formula  symmetry  system  theory  remark  V/N [Å^3/atom]  experiment
Nb3Sb  Pm-3n, #223  +2.4% biaxial strain in the (110) plane  PBEsol  -  18.5  unstrained Nb3Sb (Pm-3n): volume = 18.24 Å³/atom (diffraction)
2H delafossite silver aluminate  -  -  HSE06  -  11.0  volume = 11.09 Å³/atom (diffraction)
InZnAsTe  R3m, #160  -  r²SCAN  -  28.6  -
Ba2PbGeO6  P21  -  vdW-DF2  -  19.8  -
Ni3Ag3O4  R-3m  -  r²SCAN  -  14.5  -
Mg2CdO3  P-3m1  at 2 GPa  vdW-DF3-opt1  -  10.4  -
CrCu2S4  P-42m, #111  -  LDA  -  18.6  -
Mn3Mg3Se4Te2  P3m1, #156  -  MACE-MPA-0 (machine-learned potential)  not the ground state  28.8  -
ordered In0.4Al0.6P  Imm2, #44  -  PET-MAD-S 1.6 (machine-learned potential)  -  22.4  -
Rh9NbTa2  P-3m1, #164  -  PET-OMat-S (machine-learned potential)  -  14.8  -
ZnRhHfSc  P4mm, #99  -  AM05  -  17.1  -
AlGaCu  F-43m, #216  -  HISS  -  15.7  -